Calculated properties

Crystal & Symmetry & Case & Functional & Remark & Atomic volume [Å³ per atom] & experiment \\
\hline
Ni$_{2}$La$_{2}$O$_{3}$N & Fmmm & - & r2SCAN+rVV10 & - & 13 & - \\
intermetallic TaRuNi$_{4}$ & F-43m & - & DFT-HSE06 & doubtful & 12 & - \\
Bi3SbS4Br4 & P1 & +1.2% biaxial strain in the (100) plane & rVV10 & - & 29 & - \\
intermetallic Ti$_{2}$Pd$_{3}$Ag & P4mm & - & DFT-r2SCAN & - & 16 & - \\
AlBN$_{2}$ & R3m & at 15 GPa & DFT-PBEsol & - & 8 & - \\
intermetallic NbZrCu$_{2}$ & P4mm & - & DFT-r2SCAN & - & 16 & - \\
Mg2Nb2Zr & I4/mmm & - & DFT-HSE06 & - & 20 & - \\
magnesium platinum zinc boride Mg$_{2}$Pt$_{4}$Zn$_{2}$B & I4/mmm & - & DFT-r2SCAN & - & 14 & - \\
Ra$_{2}$NaO$_{6}$Br & Fm-3m & - & LAK & - & 15 & - \\
yttrium scandium germanide YScGe & P4/nmm & - & DFT-r2SCAN & - & 23 & - \\
magnesium silicide Mg$_{2}$Si & Fm-3m & - & vdW-DF2 & - & 22 & volume 21.34 Å³/atom (diffraction) \\
Sn4SiGe5 & Imm2 & -3% biaxial strain in the (010) plane & DFT (LDA) & - & 26 & - \\
NaNO$_{2}$ & Amm2 & - & HSEsol & - & 13 & NaNO2 (Imm2): volume 13.92 Å³/atom (diffraction) \\
RbAg$_{2}$PS$_{4}$ & I-42m & - & DFT-r2SCAN & - & 23 & - \\
silver thallium bismuth oxide Ag$_{3}$TlBi$_{2}$O$_{6}$ & C2/m & - & DFT-HSE06 & - & 18 & - \\
wurtzite BP & - & +1% biaxial strain in the (10-10) plane & PET-OMAD-S+D3(BJ) (machine-learned potential) & - & 11 & unstrained BP (F-43m): volume 11.68 Å³/atom (diffraction) \\
lithium nitride LiN$_{3}$ & C2/m & - & optB86b-vdW & - & 11 & - \\
intermetallic SrTiIr & P4/nmm & - & DFT-r2SCAN & - & 26 & - \\
GaB$_{4}$As$_{4}$Sb & I-4 & - & MS-B86bl & - & 16 & - \\
nickel sulfide NiS$_{2}$ & P-3m1 & - & DFT (LDA) & doubtful: it relaxed to a cell whose proportions differ from the given one's by over 8% & 14 & NiS2 (Pa-3): volume 15.24 Å³/atom (135 K, diffraction) \\
K2ZnTe2 & Ibam & - & DFT-PBEsol & - & 35 & - \\
ZnInTlSiTe$_{4}$ & I222 & - & SevenNet-0 (machine-learned potential) & - & 32 & - \\
RuAsSe & P2$_{1}$/c & - & DFT-PBEsol & - & 17 & - \\
AlSc3GaN5 & R3m & - & DFT-r2SCAN & - & 10 & - \\
β-Li$_{3}$Sb & - & - & DFT (LDA) & - & 16 & volume 17.64 Å³/atom (diffraction) \\
zinc-blende BeO & - & - & DFT-PBEsol & - & 7 & BeO (P63mc): volume 6.90 Å³/atom (diffraction) \\
ZnSiN2 & R3m & at 9 GPa & PET-OMat-S (machine-learned potential) & - & 10 & - \\
intermetallic Ta$_{2}$RuNi & P4/mmm & - & DFT-PBEsol & - & 15 & - \\
sodium copper sulfide NaCuS & P6$_{3}$/mmc & - & SCAN & - & 17 & - \\
niobium tin sulfide NbSn$_{2}$S$_{6}$ & R-3 & - & HSE06+D3(BJ) & - & 21 & - \\
strontium indium oxide Sr$_{3}$InO & Pm-3m & - & DFT-PBEsol & - & 27 & - \\
Sb$_{3}$As & R-3m & - & optB88-vdW & - & 32 & - \\